{"compound": "TlCdBr3", "space_group": "Pnma", "system": "(001) surface, ending in Br over Tl, from the bulk band edges", "method": "r²SCAN+rVV10", "ionization potential (IP) [eV]": 6.33}
{"compound": "(11-20)-oriented hexagonal cadmium monosulfide surface", "system": "top layer CdS, then CdS, from the bulk band edges", "method": "HSE06", "ionization potential (IP) [eV]": 6.65, "lab value": "CdS (P63mc): ionisation energy 7.26 eV (photoemission)"}
{"compound": "Ba2SrWO6", "space_group": "R-3", "system": "(01-12) surface, ending in 2 O over SrW, from the bulk band edges", "method": "r2SCAN", "ionization potential (IP) [eV]": 5.57}
{"compound": "Cs2KTiF6", "space_group": "Immm", "system": "(011) surface, ending in half a plane of K over Cs, from the bulk band edges", "method": "HSE06", "remark": "The ionisation energy lies outside the usual range, so it may be wrong", "ionization potential (IP) [eV]": 2.36}